We ran PET-MAD-S 1.6 (machine-learned potential) on RbBC (P6_3/mmc) (remark: without LO-TO splitting) and found that its highest phonon wavenumber at q = 0 (without LO–TO splitting) is 832 cm^-1.

We ran DFT (r2SCAN) on α-quartz SiO2 (P3221) (at 3 GPa) (remark: without LO-TO splitting) and found that its highest phonon wavenumber at q = 0 (without LO–TO splitting) is 1159 cm^-1. In the lab, SiO2 (P3221) at ambient pressure shows a highest zone-centre phonon of 1157 cm⁻¹ (1.5 K, infrared reflectivity fit).

We ran N12 on Ru (-1.5% uniaxial strain along [0001]) (remark: without LO-TO splitting) and found that its highest phonon wavenumber at q = 0 (without LO–TO splitting) is 277 cm^-1.

When Ag2In (Cmcm) (-1.5% biaxial strain in the (001) plane) is calculated with SevenNet-0 (machine-learned potential) (remark: without LO-TO splitting), the highest phonon wavenumber at q = 0 (without LO–TO splitting) is 127 cm^-1.

When Li5PS (P4/mmm) (+1.6% uniaxial strain along [001], other dimensions held) is calculated with r2SCAN+D3(BJ)-ATM (remark: without LO-TO splitting), the highest phonon wavenumber at q = 0 (without LO–TO splitting) is 491 cm^-1.

We ran DFT-PBEsol on AuCrO2 (R-3m) (on the lattice of AuNiO2) (remark: without LO-TO splitting) and found that its highest phonon wavenumber at q = 0 (without LO–TO splitting) is 662 cm^-1.

When W2O3 (P6_3/mmc) is calculated with rVV10 (remark: without LO-TO splitting), the highest phonon wavenumber at q = 0 (without LO–TO splitting) is 648 cm^-1.

When ScZr3 (P4/mmm) (on the lattice of YZr3) is calculated with DFT-PBEsol (remark: without LO-TO splitting), the highest phonon wavenumber at q = 0 (without LO–TO splitting) is 154 cm^-1.

We ran PET-OMat-S (machine-learned potential) on Ge9Si (R3m) (remark: without LO-TO splitting) and found that its highest phonon wavenumber at q = 0 (without LO–TO splitting) is 375 cm^-1.

When Mn3Si (Pm-3m) (on the lattice of Mn3Ge) is calculated with SevenNet-0 (machine-learned potential) (remark: without LO-TO splitting), the highest phonon wavenumber at q = 0 (without LO–TO splitting) is 258 cm^-1.

When Sc5C3N (P63mc) is calculated with DFT (r2SCAN) (remark: without LO-TO splitting), the highest phonon wavenumber at q = 0 (without LO–TO splitting) is 701 cm^-1.

We ran r2SCAN+D3(BJ) on Ti3S2Se2Te2 (P3m1) (remark: without LO-TO splitting) and found that its highest phonon wavenumber at q = 0 (without LO–TO splitting) is 358 cm^-1.

When F (Fmmm) (at 1 GPa) is calculated with DFT (LDA) (remark: without LO-TO splitting), the highest phonon wavenumber at q = 0 (without LO–TO splitting) is 909 cm^-1.

When Cd3In2GaP3Se3 (Cm) is calculated with DFT (r2SCAN) (remark: without LO-TO splitting), the highest phonon wavenumber at q = 0 (without LO–TO splitting) is 345 cm^-1.

We ran DFT-PBEsol on Ti2TaCu3 (Pmmm) (remark: without LO-TO splitting) and found that its highest phonon wavenumber at q = 0 (without LO–TO splitting) is 241 cm^-1.

When Ca2ZnGa (Fm-3m) (on the lattice of Ca2AuGa) is calculated with WC (remark: without LO-TO splitting), the highest phonon wavenumber at q = 0 (without LO–TO splitting) is 200 cm^-1.

We ran PET-OMAD-S (machine-learned potential) on HfTi3N4 (Pmmm) (remark: without LO-TO splitting) and found that its highest phonon wavenumber at q = 0 (without LO–TO splitting) is 597 cm^-1.

When TiNbGaAl (Pmmm) is calculated with PET-OMat-S (machine-learned potential) (remark: without LO-TO splitting), the highest phonon wavenumber at q = 0 (without LO–TO splitting) is 318 cm^-1.

We ran MACE-MPA-0 (machine-learned potential) on AgCuAl2 (P6_3mc) (remark: without LO-TO splitting) and found that its highest phonon wavenumber at q = 0 (without LO–TO splitting) is 293 cm^-1.

When K2TiCl2I4 (C2/m) is calculated with DFT (r2SCAN) (remark: without LO-TO splitting), the highest phonon wavenumber at q = 0 (without LO–TO splitting) is 360 cm^-1.

When Rh2CoNi (C2/m) is calculated with SevenNet-l3i5 (machine-learned potential) (remark: without LO-TO splitting), the highest phonon wavenumber at q = 0 (without LO–TO splitting) is 292 cm^-1.

We ran DFT (r2SCAN) on Fe5Ir (Cmmm) (remark: without LO-TO splitting) and found that its highest phonon wavenumber at q = 0 (without LO–TO splitting) is 299 cm^-1.

When SnSiO4 (Cmmm) (+1.5% shear strain between [001] and [010]) is calculated with DFT (r2SCAN) (remark: without LO-TO splitting), the highest phonon wavenumber at q = 0 (without LO–TO splitting) is 859 cm^-1.

We ran DFT (r2SCAN) on NaLiAg2HfS4 (P-42m) (+1% biaxial strain in the (001) plane) (remark: without LO-TO splitting) and found that its highest phonon wavenumber at q = 0 (without LO–TO splitting) is 441 cm^-1.